Simulation summary

rhombohedral HgK2Rb3Sb2 (R-3m); PBEsol; theoretical band gap: 0.00 eV
tetragonal PbGaPt2Ca (P4/nmm), ε_biax = -2.4% in the (001) plane, all other strains zero; PBEsol; density of states within about 0.2 eV of the Fermi level: 0.453 states/eV per atom; mean in-plane stress, positive in tension: -5.236 GPa
trigonal Hg2Pd4Mg3 (P-3m1); vdW-DF-cx; density of states within about 0.2 eV of the Fermi level: 0.344 states/eV per atom
triclinic Ru3AgNi2Pt2 (P1); PBEsol (remark: doubtful: it relaxed to a cell whose proportions differ from the given one's by over 8%); formation energy: 0.19 eV per atom
tetragonal YbFCl (P4/nmm); SCAN; mean electron effective mass: 0.48 electron masses
Mg2AuAlTe4 (I-42m); PBEsol; lowest optical phonon at the zone centre (negative if imaginary): 28.22 cm⁻¹
tetragonal AlNb2 (I4/mmm); PET-OMat-S (machine-learned potential); elastic constant C44: 66.44 GPa; Poisson's ratio (Hill average): 0.321; longitudinal speed of sound in a polycrystal: 5.846 km/s; transverse speed of sound in a polycrystal: 3.000 km/s; elastic Debye temperature: 384.0 K
3R-gallium selenide; r2SCANh; theoretical band gap: 1.97 eV [experiment: band gap = 2.1 eV (Photoluminescence)]
cubic Pt6V2B (Fm-3m); MACE-MPA-0 (machine-learned potential); formation energy: -0.26 eV per atom
tetragonal CrZr8 (I4/mmm); mBEEF; density of states within about 0.2 eV of the Fermi level: 1.481 states/eV per atom
orthorhombic C4H6N2S2Sn (Pmmn); HSE06+D3; volume: 14.2 Å³ per atom [experiment: volume = 13.92 Å³/atom (174 K, diffraction)]
hexagonal pentatitanium trisilicide (Ti5Si3) (P63/mcm); LAK; reflectance at 589 nm: 57.42 %; refractive index at 589 nm: 3.208; extinction coefficient at 589 nm: 3.525; refractive index at 193 nm: 2.156; extinction coefficient at 193 nm: 2.148
trigonal Ni2PtCoSi5 (P3m1); PET-OMat-S (machine-learned potential) (remark: without LO-TO splitting); highest zone-center phonon frequency: 397 cm⁻¹
triclinic Pb4Sr2O4BrCl3 (P1); r2SCAN+rVV10; lattice constant a: 6.947 Å; lattice constant b: 7.014 Å; lattice constant c: 7.809 Å; density: 6.132 g/cm³; mean distance to the nearest neighbour: 2.477 Å; shortest distance from Cl to its first shell of neighbours: 2.867 Å
Ta2Si3C2Ge3 (R3m); PET-MAD-S 1.6 (machine-learned potential); volume: 16.6 Å³ per atom
orthorhombic In3Ti2Hf3 (Immm); PBEsol; volume: 19.9 Å³ per atom
cubic CdCu7 (Fm-3m); GFN1-xTB (tight binding); longitudinal speed of sound in a polycrystal: 3.308 km/s; transverse speed of sound in a polycrystal: 1.336 km/s; elastic Debye temperature: 184.7 K
Na3Mn2AsO6 (C2/m); HSE06; theoretical band gap: 2.61 eV
PbHg3SSe3 (P3m1), -4.5% biaxial strain in the (0001) plane, other dimensions held; PBE0 (remark: doubtful); theoretical band gap: 1.41 eV
monoclinic Bi4SrBaO12 (C2/m), ε_biax = +1.6% in the (001) plane, all other strains zero; optPBE-vdW; theoretical band gap: 1.23 eV
triclinic C5H3ClN2O2 (P1); rVV10 (remark: without LO-TO splitting); highest zone-center phonon frequency: 3133 cm⁻¹
Nb12MoW3 (I4/mmm), -0.5% biaxial strain in the (001) plane; PBEsol; volume: 16.8 Å³ per atom
pyrite-type silicon diphosphide; PBEsol; bulk modulus: 120 GPa [experiment: SiP2 (phase not stated): bulk modulus = 128.4 GPa (298 K)]
tetragonal Ni2ZrSi2 (I4/mmm), +6.75% [100]/[001] shear strain; LDA; density of states within about 0.2 eV of the Fermi level: 0.576 states/eV per atom